compound & space group & system & experimental value & method & result \\
\hline
C$_{2}$H$_{7}$N$_{3}$S$_{2}$ & P-1, #2 & - & - & r2SCAN+rVV10 & theoretical smallest direct gap 1.647 eV \\
Cd1 Li2 S2 Se2 Si1 & Cc, #9 & - & - & HSE12 & theoretical smallest direct gap 3.397 eV \\
Mg$_{2}$V$_{2}$O$_{7}$ (magnesium pyrovanadate) & C2/m, #12 & - & - & HSE & theoretical smallest direct gap 4.268 eV; hole mass (harmonic mean over directions) 2.124 m_e \\
Ge1 O8 Pb5 & P-1, #2 & (001) biaxial strain, ε$_{∥}$ = +2%, ε$_{⊥}$ = 0 & - & OFR2 & theoretical smallest direct gap 2.329 eV \\
SrIn$_{2}$O$_{4}$ (strontium indate) & R-3m, #166 & at the lattice parameters of SrBi$_{2}$O$_{4}$ & unstrained SrIn2O4 (tunnel structure, Pnma): band gap = 3.6 eV & HSE06+D3 & theoretical smallest direct gap 1.801 eV \\
C$_{4}$H$_{10}$N$_{4}$S$_{2}$ & P-1, #2 & 4 GPa & - & HSE06+D3 & theoretical smallest direct gap 4.585 eV \\
Ca1 Nb2 S6 & C2/m, #12 & -2% [100] uniaxial strain & - & HSE & theoretical smallest direct gap 1.861 eV; energy relative to the unstrained cell 1.631 meV/atom; uniaxial stress, positive in tension -0.956 GPa \\
C$_{5}$H$_{7}$I$_{2}$N$_{5}$ & Pnma, #62 & - & - & HSE06+D3 & theoretical smallest direct gap 2.857 eV \\
BaP2O4H4 & Ccce & -1% uniaxial strain along [001] & - & r2SCAN+D3(BJ) & theoretical smallest direct gap 5.759 eV \\
O6 P2 W1 & C2/m, #12 & - & - & HSE & theoretical smallest direct gap 3.122 eV \\
Br1 Cl1 O6 Tl2 & R3m, #160 & - & - & mTASK & theoretical smallest direct gap 5.981 eV \\
Hg2 S6 Sn1 Zn3 & P1, #1 & -1.2% [100] uniaxial strain & - & HSE & theoretical smallest direct gap 1.953 eV; energy relative to the unstrained cell 0.473 meV/atom; uniaxial stress, positive in tension -0.529 GPa \\
Cd1 La1 P1 Se1 & R-3m, #166 & at the lattice parameters of LaCdPS & - & GGA-PBEsol & theoretical smallest direct gap 0.735 eV \\
As8 Ge1 Mg4 Sn3 & P1, #1 & +1% [001] uniaxial strain & - & LC-ωPBE & theoretical smallest direct gap 5.805 eV \\
cubic lithium sulfide & - & - & - & PBEsol+D3(BJ) & theoretical smallest direct gap 4.384 eV \\
Cd1 Hg3 Te4 & I-42m, #121 & - & - & HSE & theoretical smallest direct gap 0.297 eV \\
Cl3 Ge1 H4 N1 & R3, #146 & - & - & r2SCAN+D3(BJ) & theoretical smallest direct gap 2.792 eV \\
chalcopyrite zinc germanium arsenide & - & - & band gap = 1.15 eV & evGW@r2SCAN & theoretical smallest direct gap 1.222 eV \\
B2 N4 Sc1 Y1 & Pmm2, #25 & - & - & r2SCAN50 & theoretical smallest direct gap 4.219 eV \\
Cd1 Hg2 S2 Se1 & C2, #5 & - & - & r²SCAN & theoretical smallest direct gap 1.236 eV \\
Na4ZnBi2 & R-3m & - & - & vdW-DF-cx & theoretical smallest direct gap 0.359 eV \\
β-TaNO & - & - & smallest direct gap = 2.67 eV (powder, optical) & HSE & theoretical smallest direct gap 3.392 eV \\
Ge2 H4 O2 S1 Se1 & Pc, #7 & 3 GPa & - & r2SCAN+D3(BJ)-ATM & theoretical smallest direct gap 3.091 eV \\
NiAs-type beryllium selenide & - & - & BeSe (zincblende, F-43m): smallest direct gap = 5.5 eV (direct gap at zone centre) & HISS & theoretical smallest direct gap 3.733 eV; hole mass (harmonic mean over directions) 0.369 m_e \\